DFT results

CoB (space group Pnma) was studied in PET-MAD-S 1.6 (machine-learned potential), where its V/N equals 8 Å^3/atom. When it is measured, the volume is 7.86 Å³/atom (diffraction).